DFT results

In the lab, K2MgH4 (I4/mmm) shows a volume of 15.82 Å³/atom (diffraction). Calculations on K2MgH4 (I4/mmm) with HSE06+D3 yield a volume of 14.5 Å³ per atom. Calculations on monoclinic Al(SCN)S (C2/m) with r²SCAN+rVV10 yield a volume of 19.4 Å³ per atom. With r²SCAN, we obtain for tetragonal ordered Mg0.5Zn0.5Pt (P4/mmm) a volume of 14.8 Å³ per atom. Calculations on monoclinic Rb3Mo2O6F3 (Cm) with r²SCAN yield a volume of 16.6 Å³ per atom. With r²SCAN+U, we obtain for trigonal NiAs2O6 (P-31m) a volume of 9.8 Å³ per atom. Calculations on tetragonal BS (I4/m) with r²SCAN yield a volume of 13.6 Å³ per atom. Calculations on AlGeTe (R-3m) with r²SCAN+rVV10 yield a volume of 28.1 Å³ per atom. Calculations on orthorhombic Ca2BCF3 (Cmce) with r²SCAN+rVV10 yield a volume of 12.2 Å³ per atom.